DFT results

Within DFT-HSE06, Pt substituting for Pd (next to 5 Mn and 9 Pd) in Mn2Pd3 (I4/mmm) (16.7% Pt) (remark: not the ground state; doubtful: the cells may differ in a second way, such as a distortion that only some of them made, so their differences needn't come from the stated change) is found to have a density of states within about 0.4 eV of the Fermi energy of 0.257 states/eV per atom and a spin polarization near the Fermi level of -14.96 %.
La substituting for W in W (Im-3m) (1 in 32) was studied in r2SCAN+D3(BJ)-ATM+SOC, where its density of states within about 0.4 eV of the Fermi energy equals 0.421 states/eV per atom.
Within HSE06+D3(BJ), a substitutional bismuth impurity at the selenium site (site 2 of 2) in NbSe₂ (No. 194) (1 out of 32) (remark: doubtful: the cells may differ in a second way, such as a distortion that only some of them made, so their differences needn't come from the stated change) is found to have a density of states within about 0.4 eV of the Fermi energy of 0.424 states/eV per atom.
Within DFT-HSE06, a substitutional strontium impurity at the barium site in BaCaAu₂ (No. 123) (1 out of 8) is found to have a density of states within about 0.4 eV of the Fermi energy of 0.574 states/eV per atom.
A neutral lanthanum vacancy defect in MgLaAu₄Zn₂ (No. 166) (32-site supercell) was studied in DFT (LDA), where its density of states within about 0.4 eV of the Fermi energy equals 0.410 states/eV per atom.
A substitutional indium impurity at the platinum site in TiPtSe₃Te (No. 156) (1 out of 4) was studied in HSE06+D3(BJ), where its density of states within about 0.4 eV of the Fermi energy equals 0.284 states/eV per atom.
Within HSEsol, Ti substituting for Nb in Nb2Ge (I4/mcm) (1 in 16) is found to have a density of states within about 0.4 eV of the Fermi energy of 0.524 states/eV per atom.
MnNi3S4 (P-43m) was studied in DFT-HSE06, where its density of states within about 0.4 eV of the Fermi energy equals 0.399 states/eV per atom.
Within DFT-PBEsol, I substituting for Se in In3Se (R-3m) (1 in 7) is found to have a density of states within about 0.4 eV of the Fermi energy of 0.402 states/eV per atom.
Within MS1, AuIn₂ (No. 225) is found to have a density of states within about 0.4 eV of the Fermi energy of 0.304 states/eV per atom.
Within DFT-PBEsol, a substitutional titanium impurity at the hafnium site in Hf₂CrB₆ (No. 162) (1 out of 6) is found to have a density of states within about 0.4 eV of the Fermi energy of 0.277 states/eV per atom, a spin polarization near the Fermi level of 35.38 %, a net spin magnetisation per cell of 5.494 μB and a maximum spin magnetic moment on a single atom of 1.719 μB.
A neutral titanium-on-niobium antisite defect (next to 8 Nb) in TiNb₃ (No. 225) (32-site supercell) was studied in DFT-HSE06, where its density of states within about 0.4 eV of the Fermi energy equals 1.370 states/eV per atom.
Cd substituting for In in LaIn2Sn (P4/mmm) (1 in 16) was studied in DFT-r2SCAN, where its density of states within about 0.4 eV of the Fermi energy equals 0.481 states/eV per atom.
Within LAK, a neutral silicon vacancy defect (site 6 of 7) in GeSi₁₅ (No. 146) (32-site supercell) is found to have a density of states within about 0.4 eV of the Fermi energy of 0.161 states/eV per atom.
Within DFT-HSE06, WTi5C4Si2 (P3m1) is found to have a density of states within about 0.4 eV of the Fermi energy of 0.230 states/eV per atom.
Nb₂Ga (No. 139) was studied in WC, where its density of states within about 0.4 eV of the Fermi energy equals 0.881 states/eV per atom.
Ag substituting for W in WP2 (Cmc21) (25% Ag) was studied in OFR2 (remark: doubtful: the average over energy may be far from the value at the Fermi level itself, and can even change the other way), where its density of states within about 0.4 eV of the Fermi energy equals 0.276 states/eV per atom.
Within rev-vdW-DF2, a neutral iridium vacancy defect in BaPtIrGe₂ (No. 119) (25-site supercell) is found to have a density of states within about 0.4 eV of the Fermi energy of 0.433 states/eV per atom.
Within DFT-PBEsol, Zn substituting for Al (8-fold site) in Sc3Co2Al4 (P-6) (1 in 12) is found to have a density of states within about 0.4 eV of the Fermi energy of 0.642 states/eV per atom, a spin polarization near the Fermi level of -5.56 %, a net spin magnetisation per cell of 1.451 μB and a maximum spin magnetic moment on a single atom of 0.494 μB.
V3CoGaSe8 (R3m) was studied in MS-PBEl (remark: doubtful: the average over energy may be far from the value at the Fermi level itself, and can even change the other way), where its density of states within about 0.4 eV of the Fermi energy equals 0.321 states/eV per atom and its spin polarization near the Fermi level equals 47.12 %.
Within DFT (LDA), Sr substituting for La in Mg2LaAg (F-43m) (1 in 8) is found to have a density of states within about 0.4 eV of the Fermi energy of 0.643 states/eV per atom.
A neutral Si interstitial in LaRhPdSi2 (I-4m2) (25-atom cell) was studied in TM, where its density of states within about 0.4 eV of the Fermi energy equals 0.540 states/eV per atom.
Within TM, Hf₁₂TiAl₃ (No. 123) is found to have a density of states within about 0.4 eV of the Fermi energy of 1.005 states/eV per atom.
Within HISS, a substitutional gold impurity at the magnesium site (13-fold site) in Mg₆RhAg (No. 12) (1 out of 24) is found to have a density of states within about 0.4 eV of the Fermi energy of 0.281 states/eV per atom.
Within AM05, a substitutional selenium impurity at the sulfur site (site 2 of 2) in HfZr₃S₆ (No. 12) (1 out of 18) (remark: doubtful: the cells may differ in a second way, such as a distortion that only some of them made, so their differences needn't come from the stated change) is found to have a density of states within about 0.4 eV of the Fermi energy of 0.353 states/eV per atom.
Within DFT-PBEsol, a neutral nickel vacancy defect (site 2 of 3) in ScNi₇ (No. 187) (24-site supercell) is found to have a density of states within about 0.4 eV of the Fermi energy of 1.344 states/eV per atom, a spin polarization near the Fermi level of -36.42 %, a net spin magnetisation per cell of 6.449 μB and a maximum spin magnetic moment on a single atom of 0.435 μB.
A substitutional aluminum impurity at the zinc site (6-fold site) in CaZn₂ (No. 194) (1 out of 24) was studied in DFT-r2SCAN, where its density of states within about 0.4 eV of the Fermi energy equals 0.411 states/eV per atom.
Within DFT-HSE06, a substitutional manganese impurity at the silicon site in Fe₅B₂Si (No. 140) (1 out of 4) is found to have a density of states within about 0.4 eV of the Fermi energy of 0.267 states/eV per atom, a spin polarization near the Fermi level of -21.17 %, a net spin magnetisation per cell of 56.55 μB and a maximum spin magnetic moment on a single atom of 3.710 μB.
Within WC, L10 CoPt (No. 123) is found to have a density of states within about 0.4 eV of the Fermi energy of 1.177 states/eV per atom, a spin polarization near the Fermi level of -57.54 % and a maximum spin magnetic moment on a single atom of 1.845 μB. Experimentally, CoPt (P4/mmm) has an ordered moment of 1.7 μB (for Co, on a powder).
Within GAM, a neutral H interstitial in Ta4Al5 (I4/mmm) (27-atom cell) is found to have a density of states within about 0.4 eV of the Fermi energy of 0.418 states/eV per atom.
Ni3CuAl6 (P3m1) was studied in r2SCAN+SOC, where its density of states within about 0.4 eV of the Fermi energy equals 0.215 states/eV per atom.
A neutral nickel-on-titanium antisite defect (15-fold site) in Ti₁₀NiSnSb₄ (No. 5) (32-site supercell) was studied in DFT-PBEsol, where its density of states within about 0.4 eV of the Fermi energy equals 1.022 states/eV per atom.